DFT results

crystal	space group	system	functional	remark	result	experimental value
orthorhombic lanthanum vanadite (LaVO3)	Imma, orthorhombic	fixed YVO3 cell	GGA-PBEsol	-	magnetic moment 0.4 μB/atom	-
rhombohedral IGZO (InGaZnO4)	R3m, rhombohedral	+1.6% (0001) biaxial strain	PET-OMAD-S (machine-learned potential)	-	volume 12 Å³/atom	-
GeBi2Te4	I-4m2	-	LDA	-	volume 32 Å³/atom	GeBi2Te4 (R-3m): volume = 29.61 Å³/atom (diffraction)
hexagonal close-packed zinc	-	-	PET-OMat-S (machine-learned potential)	doubtful: it relaxed to a cell whose proportions differ from the given one's by over 8%; without LO-TO splitting	highest zone-center phonon 168 cm-1	highest zone-centre phonon = 4.57 THz (hcp, 80 K, Γ3+ mode)
germanium selenide (GeSe)	-	2D sheet, fixed GeS cell	GGA-PBEsol	-	ionization potential 3.6 eV	-
hexagonal Ta2NbC3	P-6m2, hexagonal	-	GGA-PBE	-	volume 12 Å³/atom	-
B2 nickel monoaluminide	Pm-3m, cubic	+0.8% (110) biaxial strain	PET-MAD-S 1.6 (machine-learned potential)	-	volume 12 Å³/atom	unstrained NiAl (Pm-3m): volume = 11.96 Å³/atom (diffraction)
orthorhombic MnFePtNi5	Pmmm, orthorhombic	-	GGA-PBE	-	formation energy -0.2 eV/atom	-